Simulation summary

Task: estimate the vdW-DF3-opt2 result for Hg3SeTe2 [Pmm2, no. 25] (remark: doubtful: it includes the strain energy of another functional's geometry).
Answer: formation enthalpy -0.1 eV/atom

Task: estimate the HSE06 result for TaIr [I4_1/amd, no. 141].
Answer: mean density of states in a window of roughly ±0.2 eV centred on E_F 0.384 states/eV per atom, Fermi-surface average of v_F 5.864 10⁵ m/s, modulus of rigidity (Hill average) 103.2 GPa, Young's modulus (Voigt–Reuss–Hill average) 277.9 GPa, C11 413.3 GPa and C12 312.6 GPa

Task: estimate the HSE12s result for In3As2 [R-3m, no. 166].
Answer: lowest zone-centre optic mode frequency (negative when imaginary) 53.12 cm⁻¹

Task: estimate the MACE-MPA-0+D3(BJ) (machine-learned potential) result for InGaAsSb [Pmm2, no. 25] (-1.5% uniaxial strain along [100]).
Answer: lowest zone-centre optic mode frequency (negative when imaginary) 34.18 cm⁻¹

Task: estimate the B3LYP+SOC result for MgHgTeSe [Pmm2, no. 25].
Answer: calculated band gap E_g 1.2 eV

Q: What does SevenNet-l3i5 (machine-learned potential) give for CuHg2InSe4 [I-4]?
A: The K_0 is 48 GPa.

Q: What does HSE06 give for Ag3ZrF7 [Cm, no. 8]?
A: The calculated smallest valence-to-conduction band gap at the same k-point is 3.557 eV.

Q: What does HSE06 give for TaZr3C4 [Pm-3m, no. 221] (on the lattice of TaTi3C4)?
A: The calculated band gap E_g is 0.0 eV.

Q: What does LDA give for Mo3As2P [P-62c, no. 190]?
A: The average volume per atom is 15 A^3/atom.

Task: estimate the HSE06 result for ZnSnSe [P3m1, no. 156].
Answer: calculated band gap E_g 0.0 eV

Q: What does r2SCAN give for V3WSi2C2 [P3m1, no. 156]?
A: The formation enthalpy is -0.4 eV/atom.

Q: What does MACE-MPA-0 (machine-learned potential) give for NaAg3TiS4 [P-43m]?
A: The K_0 is 28 GPa.

Q: What does r2SCAN give for L12 TiIr3 [Pm-3m, no. 221] (+2% biaxial strain in the (001) plane)?
A: The mean density of states in a window of roughly ±0.2 eV centred on E_F is 0.653 states/eV per atom, the Fermi-surface average of v_F is 4.937 10⁵ m/s, the ΔE vs. the undeformed cell is 16.64 meV atom⁻¹ and the mean in-plane stress (negative in compression) is 9.031 GPa.

Q: What does r2SCAN give for CsK2TlCl4 [P2/m, no. 10] (+0.8% biaxial strain in the (001) plane)?
A: The lowest zone-centre optic mode frequency (negative when imaginary) is 30.95 cm⁻¹, the average high-frequency dielectric constant is 2.625 and the directionally averaged long-wavelength refractive index is 1.620.

Q: What does EAM (force field) give for PdNi2Al [P4/mmm, no. 123] (remark: without LO-TO splitting)?
A: The ω_max(Γ) is 302 cm⁻¹.

Task: estimate the PBEsol result for ZrNbGe2Sb2 [P4mm, no. 99].
Answer: average volume per atom 20 A^3/atom

As measured, TaO2 (P42/mnm) has a band gap of 0.3 eV (film, spectroscopic ellipsometry).
Task: estimate the PBEsol result for TaO2 [P4_2/mnm, no. 136] (on the lattice of VO2).
Answer: calculated band gap E_g 0.0 eV

Task: estimate the r2SCAN result for YAuTe2 [R-3m, no. 166].
Answer: average volume per atom 37 A^3/atom

Q: What does PET-MAD-S 1.6 (machine-learned potential) give for Cs3TlF4 [R3m, no. 160] (-2% biaxial strain in the (0001) plane)?
A: The lowest zone-centre optic mode frequency (negative when imaginary) is 30.58 cm⁻¹.

Task: estimate the HSE06 result for CaZnPH [R-3m].
Answer: calculated smallest valence-to-conduction band gap at the same k-point 3.015 eV

Q: What does PBEsol give for K6Au2IBr3 [C2, no. 5]?
A: The modulus of rigidity (Hill average) is 6.76 GPa, the Young's modulus (Voigt–Reuss–Hill average) is 17.41 GPa, the Poisson's ratio (Hill) is 0.287, the longitudinal sound speed in the polycrystalline material is 2.462 km s⁻¹ and the transverse acoustic velocity v_T in polycrystalline form is 1.345 km s⁻¹.

Q: What does MACE-MPA-0 (machine-learned potential) give for Hf4Nb4ZnIn [Cmmm]?
A: The modulus of rigidity (Hill average) is 37.97 GPa, the Young's modulus (Voigt–Reuss–Hill average) is 103.0 GPa, the highest zone-center phonon frequency of the computed cell is 186.8 cm⁻¹, the mixing energy relative to Hf2Nb2In and Hf2Nb2Zn in the I4/mmm structure is 2.597 meV atom⁻¹, the Poisson's ratio (Hill) is 0.357 and the longitudinal sound speed in the polycrystalline material is 4.005 km s⁻¹.

Q: What does PBEsol give for Hf2ZrCuN [P4/mmm, no. 123]?
A: The K_0 is 167 GPa.

Q: What does PBEsol give for Ta2PdAu3 [P4mm, no. 99]?
A: The lowest zone-centre optic mode frequency (negative when imaginary) is 73.24 cm⁻¹.

Q: What does LDA give for PbSi4C2Ge3 [Imm2]?
A: The mean density of states in a window of roughly ±0.2 eV centred on E_F is 0.147 states/eV per atom.

In the lab, unstrained RuO2 (P42/mnm) shows a volume of 10.45 Å³/atom (diffraction).
Q: What does r2SCAN give for RuO2 [P42/mnm] (-1.5% biaxial strain in the (001) plane)?
A: The average volume per atom is 10 A^3/atom.

Task: estimate the HSE06 result for SnGeMo2O8 [Imm2, no. 44] (remark: not the ground state).
Answer: formation enthalpy -1.7 eV/atom

Task: estimate the LDA result for LaPd5Al2 [I4/mmm] (remark: doubtful: it includes the strain energy of another functional's geometry).
Answer: formation enthalpy -0.9 eV/atom

Q: What does B3LYP+SOC give for Cd2Sn2AsSb3 [C2] (+1.5% uniaxial strain along [100])?
A: The ΔE vs. the undeformed cell is 1.231 meV atom⁻¹ and the uniaxial stress (+ tensile, − compressive) is 0.780 GPa.

Task: estimate the BEEF-vdW result for TiPtSSe3 [Pm].
Answer: average volume per atom 23 A^3/atom

Task: estimate the PET-OMAD-S+D3(BJ) (machine-learned potential) result for Mg3ZnO4 [Pmmm, no. 47] (-1% uniaxial strain along [010]).
Answer: ΔE vs. the undeformed cell 0.765 meV atom⁻¹ and uniaxial stress (+ tensile, − compressive) -2.699 GPa

Q: What does HSE06 give for TiPdCuIn [F-43m, no. 216]?
A: The formation enthalpy is -0.5 eV/atom.